Computed values

[PET-OMat-S (machine-learned potential)] TiNbCu2 (P2/m): volume = 14.7 Å³ per atom
[DFT-PBEsol] cubic Ti₂SrBaO₆ (Fm-3m): volume = 12.2 Å³ per atom
[PET-OMAD-S+D3(BJ) (machine-learned potential)] GaAlPAs (Cm): volume = 20.9 Å³ per atom
[DFT-r2SCAN] D022 Al₃V (I4/mmm): volume = 14.4 Å³ per atom
[SevenNet-l3i5 (machine-learned potential)] orthorhombic NiPtCo (Imm2): volume = 12.5 Å³ per atom
[DFT-PBEsol] MnPtSb (F-43m): volume = 19.3 Å³ per atom; vs experiment: volume 19.96 Å³/atom (diffraction)
[DFT-PBEsol] trigonal Al₂PAs (P3m1): volume = 21.6 Å³ per atom
[rev-vdW-DF2] SnSb2Te4 (R-3m): volume = 32.6 Å³ per atom; vs experiment: volume 31.94 Å³/atom (diffraction)
[MACE-MPA-0 (machine-learned potential)] zircon-type ThGeO₄: volume = 14.6 Å³ per atom; vs experiment: volume 14.24 Å³/atom (diffraction)
[GFN1-xTB (tight binding)] monoclinic Si₆CGe₅ (Cm): volume = 20.7 Å³ per atom
[DFT-PBE] scheelite-type HfGeO₄: volume = 10.7 Å³ per atom; vs experiment: volume 10.34 Å³/atom (diffraction)
[DFT-PBEsol] monoclinic TiSiO₄ (P2): volume = 15.9 Å³ per atom
[DFT-PBEsol] tetragonal NbTaN (P4/nmm): volume = 12.8 Å³ per atom
[DFT-PBEsol] monoclinic HgCd₃Te₂S₂ (Cm): volume = 29.4 Å³ per atom
[MACE-MPA-0 (machine-learned potential)] CSi3 (P3m1): volume = 14.6 Å³ per atom
[CHGNet 0.3.0 (machine-learned potential)] rhombohedral Al₂O₃ (R-3): volume = 9.2 Å³ per atom; vs experiment: Al2O3 (R-3c): volume 8.49 Å³/atom (298 K, diffraction)
[EAM (force field)] orthorhombic Ni₂PtFe (Imma): volume = 11.6 Å³ per atom
[PET-OMat-S (machine-learned potential)] tetragonal NiCo₂Fe₃ (P4/mmm): volume = 11.5 Å³ per atom
[PBE+D3(BJ)] orthorhombic BiAsS₂I₂ (Pmc2₁): volume = 28.4 Å³ per atom
[DFT-r2SCAN] tetragonal ZrHfSiGeO₈ (I-4): volume = 10.1 Å³ per atom
[MACE-MPA-0+D3(BJ) (machine-learned potential)] Cs2Pb2Br3Cl3 (Fmmm): volume = 39.3 Å³ per atom
[rVV10] orthorhombic GeS (Pnma): volume = 22.2 Å³ per atom; vs experiment: volume 20.54 Å³/atom (diffraction)
[RPBE] rock-salt InN (Fm-3m): volume = 13.6 Å³ per atom; vs experiment: InN (P63mc): volume 15.39 Å³/atom (diffraction)
[DFT-PBE] monoclinic Sb₃AlGa₂P₂As₄ (Cm): volume = 25.0 Å³ per atom
[DFT-r2SCAN] cubic GaLiAu (F-43m): volume = 18.3 Å³ per atom
[DFT (LDA)] monoclinic AlGa₂BAs₄ (Pm): volume = 20.0 Å³ per atom
[DFT-r2SCAN] CaSb2 (P21/m): volume = 29.4 Å³ per atom
[DFT-PBE] Ti2VW3N6 (Imm2): volume = 9.8 Å³ per atom
[DFT-r2SCAN] chalcopyrite SnCdAs₂ (I-42d): volume = 28.4 Å³ per atom
[PET-OMat-S (machine-learned potential)] Mg3Zn2CdTe6 (Cm): volume = 33.1 Å³ per atom
[DFT-PBEsol] cubic Li₄Cl₃F (Pm-3m): volume = 14.8 Å³ per atom
[rVV10] GeSe (R3m): volume = 24.7 Å³ per atom; vs experiment: GeSe (Pnma): volume 22.91 Å³/atom (diffraction)